{"compound": "δ-AuSn", "space_group": "#194", "system": "-1.2% biaxial strain in the (0001) plane", "method": "PBEsol+SOC", "N(E) within ~0.2 eV of EF [states/eV per atom]": 0.344, "Fermi velocity averaged over the Fermi surface [10⁵ m/s]": 11.01}
{"compound": "Pt₂Cu₃Al₃", "space_group": "#189", "method": "PBEsol", "volume per atom [Å3/atom]": 13.8}
{"compound": "ordered CsBr₀.₇₅I₀.₂₅", "space_group": "#65", "method": "r2SCAN", "heat of formation [eV per atom]": -2.06}
{"compound": "PbCd₃S₄", "space_group": "#8", "method": "HSE06", "calculated min. direct gap [eV]": 2.773}
{"compound": "NiFe5", "space_group": "P2/m", "method": "EAM (force field)", "remark": "without LO-TO splitting", "top zone-centre optical mode [cm^-1]": 281}
{"compound": "KGaGeSe₃S", "space_group": "#1", "method": "HISS", "electron effective mass [m₀]": 0.40}
{"compound": "TaIrRhNi", "space_group": "#47", "method": "LDA", "volume per atom [Å3/atom]": 13.5}
{"compound": "HfPd", "space_group": "#63", "method": "PBEsol", "volume per atom [Å3/atom]": 18.1}
{"compound": "Ni₂AuIn₂", "space_group": "#156", "method": "SCAN", "N(E) within ~0.2 eV of EF [states/eV per atom]": 0.501}
{"compound": "Cu2ZnSnS4", "space_group": "I-4", "system": "+2.4% biaxial strain in the (001) plane", "method": "r2SCAN", "volume per atom [Å3/atom]": 20.2, "observed": "unstrained Cu2ZnSnS4 (I-4): volume = 20.02 Å³/atom (293 K, diffraction)"}
{"compound": "Ca₂AlO₄", "space_group": "#139", "method": "rMS-RPBEl", "volume per atom [Å3/atom]": 12.0}
{"compound": "MgZnS2", "space_group": "I41/amd", "method": "MACE-MPA-0 (machine-learned potential)", "heat of formation [eV per atom]": -0.96}
{"compound": "Pb₂Mn₂S₃Te", "space_group": "#6", "method": "r2SCAN+rVV10", "remark": "not the ground state", "net magnetization [μ_B/atom]": 1.25}
{"compound": "AlB₃N₄", "space_group": "#215", "system": "-1.5% uniaxial strain along [111]", "method": "HSE06+BSE", "refractive index n at 589 nm with electron-hole interaction": 2.144}
{"compound": "ScZr₃N", "space_group": "#221", "method": "SOGGA11", "heat of formation [eV per atom]": -0.74}
{"compound": "Cs₂ZrBr₅I", "space_group": "#107", "system": "+1.6% biaxial strain in the (100) plane, other dimensions held", "method": "r2SCAN", "lowest Γ-point phonon frequency excluding acoustic modes (imaginary reported as negative) [cm^-1]": 18.28, "average electronic part of the relative permittivity": 3.215, "long-wavelength refractive index n∞ averaged over polarisation directions": 1.793}
{"compound": "MgZn₂Se₃", "space_group": "#36", "method": "DSH", "calculated min. direct gap [eV]": 3.514}
{"compound": "Cu₂In₂S₃O", "space_group": "#8", "method": "r2SCAN", "mean shortest distance from O to any other atom [Å]": 1.878, "mean shortest distance from S to any other atom [Å]": 2.101}
{"compound": "BaRaCaTeO₆", "space_group": "#216", "method": "r2SCAN", "unit cell dimension a [Å]": 8.464, "density ρ [g/cc]": 6.868, "average nearest-neighbor distance ⟨dNN⟩ [Å]": 2.184}
{"compound": "Co₆SiGe₂", "space_group": "#189", "method": "PBEsol", "elastic stiffness coefficient c13 [GPa]": 136.0, "elastic stiffness coefficient c33 [GPa]": 250.0, "elastic stiffness coefficient c44 [GPa]": 96.86, "maximum site-projected spin moment [μB]": 0.925, "Poisson's ratio νH in the Hill approximation": 0.324, "polycrystalline longitudinal sound velocity [km s⁻¹]": 5.964}
{"compound": "PbSn₅Te₆", "space_group": "#12", "method": "HSEsol", "volume per atom [Å3/atom]": 31.4}
{"compound": "SrAlInSnO₆", "space_group": "#146", "method": "PBEsol", "transverse sound velocity vt of the polycrystalline aggregate [km s⁻¹]": 3.245, "ΘD (elastic) [K]": 442.5}
{"compound": "SnPtS₂Se₂", "space_group": "#12", "method": "rVV10", "volume per atom [Å3/atom]": 23.8}
{"compound": "La3Au3Sb2AsH3", "space_group": "R3", "method": "PBEsol", "volume per atom [Å3/atom]": 19.5}